Calculated properties

## A15 Ta3Sb
GGA-PBEsol results
cell length a: 5.239 angstrom
volumetric mass density: 15.35 g/cm^3
nearest-neighbor distance averaged over all atoms: 2.697 angstrom
experiment: a = 5.274 Å (295 K, powder XRD)

## Nb2CN [P3m1]
GGA-PBEsol results
cell length a: 3.266 angstrom
unit cell dimension c: 5.785 angstrom
volumetric mass density: 6.583 g/cm^3
nearest-neighbor distance averaged over all atoms: 2.019 angstrom

## Ga2Ge [I4/mcm]
LDA results
calculated electronic band gap: 0.00 eV

## SrWS4 [I41/a]
GGA-PBEsol results
remark: doubtful
average ε∞: 6.526
long-wavelength index of refraction (isotropic average): 2.555

## B2 PdCu
LDA results
mean Fermi speed: 3.710 10⁵ m/s

## NaGaTe2 [I-42d]
GGA-PBEsol results
V/N: 33.1 Å³ per atom

## SnSi3 [Fmm2]
optB88-vdW results
V/N: 25.2 Å³ per atom

## zincblende GaAs
PET-OMat-S (machine-learned potential) results
V/N: 23.8 Å³ per atom
experiment: volume 22.59 Å³/atom (diffraction)

## rocksalt MgSe, uniaxial [110] strain of +1.5%
GGA-PBEsol results
direction-averaged hole mass mh (harmonic mean): 0.335 mₑ
Hill shear modulus: 43.31 GPa
modulus of elasticity (Hill average): 105.7 GPa
elastic strain energy: 1.438 meV/atom
uniaxial normal stress (compression negative): 1.493 GPa

## Al3N2As [P3m1], on the lattice of Al3N2P
GGA-PBEsol results
D(E) averaged from about 0.2 eV below to about 0.2 eV above EF: 0.180 states/eV per atom
Drude plasma energy ħω_p averaged over directions: 4.200 eV
basal-plane Drude plasma energy ħω_p: 4.584 eV
unscreened plasma frequency along c: 3.299 eV
ρ × λ (directional average): 20.23 10⁻¹⁶ Ω m²
in-plane ρλ product: 17.41 10⁻¹⁶ Ω m²

## CaPd2P2 [Fmmm]
LAK results
D(E) averaged from about 0.4 eV below to about 0.4 eV above EF: 0.351 states/eV per atom

## HfWCN [P3m1], at the lattice parameters of NbWCN
r²SCAN results
calculated electronic band gap: 0.00 eV

## Sn3PbSe4 [Pm-3m]
GGA-PBE results
V/N: 28.3 Å³ per atom

## layered LiRhO2 [R-3m], +1.6% uniaxial strain along [11-20]
GGA-PBEsol results
B0: 127 GPa

## MgCdZnTe3 [P3m1]
GGA-PBEsol results
elastic Debye temperature θD: 181.9 K

## GaBPSb [P3m1]
AM05 results
electron effective mass: 0.38 mₑ